Calculated properties

Formula, Space group, Functional, G_VRH [GPa], E_Hill [GPa], C11 [GPa], C12 [GPa], C13 [GPa], C33 [GPa], experimental value
FeCoNi, P3m1, SevenNet-0 (machine-learned potential), 44.59, 120.2, 245.7, 83.68, 64.77, 267.2, "FeCoNi (alloy, Fm-3m): shear modulus 65 GPa (isotropic average from single-crystal sound velocities); FeCoNi (fcc, Fm-3m): Young's modulus 162.3 GPa (tensile test)"